Simulation summary

rock-salt SrTe (space group Fm-3m), +1.2% biaxial strain in the (111) plane; PBEsol; volume: 36.5 Å³/atom
TiAl3 (space group P4/mmm); PBEsol; volume: 16.1 Å³/atom
CuAgBr2 (space group P4/mmm); PBEsol; volume: 20.8 Å³/atom
C15 ZrV2 (space group Fd-3m); PBE+rVV10L; volume: 16.4 Å³/atom [lab value: volume 17.15 Å³/atom (diffraction)]